| Crystal | Space group | System | Theory | Result | expt. |
|---|---|---|---|---|---|
| Ni₄La₃Si₄ | Immm, no. 71 | biaxial ε_∥ = +1%, (001) plane | DFT (PBEsol) | a-axis lattice constant 4.112 Å; cell length b 4.186 Å; c-axis length 23.15 Å; density 6.364 g/cm3; average nearest-neighbour interatomic distance 2.545 Å; distance from nickel to the closest atom in its first coordination shell 2.335 Å | Ni4La3Si4 (Immm): a = 4.13, b = 4.176, c = 23.578 Å (X-ray diffraction, on the paper's own axes) |
| Pb₄AuRh | I422, no. 97 | - | DFT (PBEsol) | a-axis lattice constant 6.966 Å; c-axis length 5.775 Å; density 13.38 g/cm3; average nearest-neighbour interatomic distance 2.954 Å; distance from gold to the closest atom in its first coordination shell 2.887 Å; maximum first-shell Au–neighbour separation r_max 2.987 Å | - |
| TiTaSi2 | Pmm2 | at 2.5 GPa | DFT (r2SCAN) | a-axis lattice constant 4.483 Å; cell length b 7.482 Å; c-axis length 7.087 Å; density 7.962 g/cm3; average nearest-neighbour interatomic distance 2.561 Å | - |
| PbIr | P6/mmm, no. 191 | - | DFT (r2SCAN) | a-axis lattice constant 5.739 Å; c-axis length 4.516 Å; density 15.44 g/cm3; average nearest-neighbour interatomic distance 2.812 Å; minimum distance from Pb to any other atom 2.801 Å | - |
| ZnB4Sn | Pmmm | at 8 GPa | DFT (PBEsol) | a-axis lattice constant 3.056 Å; cell length b 3.653 Å; c-axis length 5.305 Å; density 6.373 g/cm3; average nearest-neighbour interatomic distance 2.004 Å; distance from tin to the closest atom in its first coordination shell 2.552 Å | - |
| NiLaGe | P2₁/c, no. 14 | - | DFT (PBE) | a-axis lattice constant 6.115 Å; cell length b 6.310 Å; c-axis length 7.640 Å; cell angle beta (conventional cell) 122.2 deg | - |
| PbGe₂C | P3m1, no. 156 | biaxial ε_∥ = -3%, (0001) plane | rev-vdW-DF2 | a-axis lattice constant 3.145 Å; c-axis length 8.976 Å; density 7.870 g/cm3; average nearest-neighbour interatomic distance 2.190 Å; distance from lead to the closest atom in its first coordination shell 2.878 Å; maximum first-shell Pb–neighbour separation r_max 3.145 Å | - |
| umangite (Cu₃Se₂) | - | - | DFT (r2SCAN) | a-axis lattice constant 6.333 Å; c-axis length 4.327 Å; density 6.671 g/cm3; average nearest-neighbour interatomic distance 2.435 Å | a = 6.402, c = 4.276 Å (umangite, tetragonal), density = 6.604 g/cm³ (umangite, tetragonal, 298 K, natural mineral) |
| AlGaN₂ | P3m1, no. 156 | - | DFT (PBE) | a-axis lattice constant 3.174 Å; c-axis length 15.43 Å; density 4.615 g/cm3; average nearest-neighbour interatomic distance 1.925 Å | - |
| AlGaIn₆N₈ | Pm, no. 6 | - | DFT (PBEsol) | a-axis lattice constant 5.952 Å; cell length b 3.437 Å; c-axis length 11.21 Å; density 6.500 g/cm3; average nearest-neighbour interatomic distance 2.057 Å; cell angle beta (conventional cell) 90.01 deg | - |
| PtSnS₄ | P2/m, no. 10 | biaxial ε_∥ = -1%, (001) plane | PBE+D3(BJ) | a-axis lattice constant 5.247 Å; cell length b 3.592 Å; c-axis length 6.279 Å; density 6.204 g/cm3; average nearest-neighbour interatomic distance 2.425 Å; distance from sulfur to the closest atom in its first coordination shell 2.396 Å | - |
| Cd₃MnO₄ | P4/mmm, no. 123 | - | DFT (PBE) | a-axis lattice constant 4.706 Å; c-axis length 4.738 Å; density 7.218 g/cm3; average nearest-neighbour interatomic distance 2.353 Å | - |
| Mg4ZnO5 | I4/mmm | - | DFT (PBE) | a-axis lattice constant 3.018 Å; c-axis length 21.32 Å; density 4.149 g/cm3; average nearest-neighbour interatomic distance 2.122 Å | - |
| GaBN₂ | P6̄m2, no. 187 | - | r2SCAN+rVV10 | a-axis lattice constant 2.930 Å; c-axis length 6.400 Å; density 3.789 g/cm3; average nearest-neighbour interatomic distance 1.691 Å | - |
| ZnSiN₂ | R3m, no. 160 | - | DFT (PBE) | a-axis lattice constant 3.086 Å; c-axis length 15.69 Å; density 4.678 g/cm3; average nearest-neighbour interatomic distance 1.790 Å; distance from zinc to the closest atom in its first coordination shell 1.952 Å; maximum first-shell Zn–neighbour separation r_max 2.133 Å | - |
| Sn₈AuSb | C222, no. 21 | - | DFT (PBEsol) | a-axis lattice constant 6.419 Å; cell length b 12.00 Å; c-axis length 6.889 Å; density 7.937 g/cm3; average nearest-neighbour interatomic distance 2.902 Å | - |